First-principles data

[DFT (LDA)] Sr2TiMnO6 (P4/mmm), [110]–[001] shear strain: +3% (remark: not the ground state): largest spin moment on one atom = 2.499 μB, energy relative to the unstrained cell = 3.795 meV/atom, shear stress = 3.682 GPa
[PBE+U] Ag2CrGeO5 (P4/nmm): largest spin moment on one atom = 2.740 μB
[DFT (LDA)] Mn2HfTiO6 (R3), +1% (0001) biaxial strain: largest spin moment on one atom = 4.093 μB, energy relative to the unstrained cell = 1.689 meV/atom, mean in-plane stress, positive in tension = 2.797 GPa
[DFT-HSE06] NaMnF4 (P21/c): largest spin moment on one atom = 3.782 μB [experiment: ordered moment 3.52 μB (for Mn, 4 K, neutron powder diffraction)]
[DFT-PBEsol] KMgNiO6I (P312): largest spin moment on one atom = 1.514 μB
[DFT-PBE] LiFeC2O6 (R32), +1.5% [0001] uniaxial strain: largest spin moment on one atom = 4.022 μB, energy relative to the unstrained cell = 0.532 meV/atom, uniaxial stress, positive in tension = 1.584 GPa
[HSE03] NbV3O8 (Cm): largest spin moment on one atom = 1.346 μB
[AM05] Fe (Fm-3m) (remark: doubtful): largest spin moment on one atom = 0.340 μB [experiment: Fe (γ, Fm-3m): ordered moment 0.7 μB (for Fe, neutron diffraction)]
[HSEsol] CuIn2O4 (Fd-3m): largest spin moment on one atom = 0.604 μB
[PBE+U] SrCr2Si2O8 (P-3c1): largest spin moment on one atom = 2.880 μB
[PBE+U] Na4Cu2CrO6 (Cm): largest spin moment on one atom = 2.910 μB
[WC] Na2ReCl6 (Fm-3m): largest spin moment on one atom = 2.127 μB
[PBE+U] MnVOF5 (P31): largest spin moment on one atom = 4.630 μB
[DFT-r2SCAN] K2In2Cr2O7 (P-3m1): largest spin moment on one atom = 2.760 μB
[DFT-PBE] TiVO4 (I-4m2), -2.4% [001] uniaxial strain: largest spin moment on one atom = 0.961 μB, energy relative to the unstrained cell = 2.031 meV/atom, uniaxial stress, positive in tension = -2.371 GPa
[DFT-PBE] CuF2, freestanding sheet: largest spin moment on one atom = 0.698 μB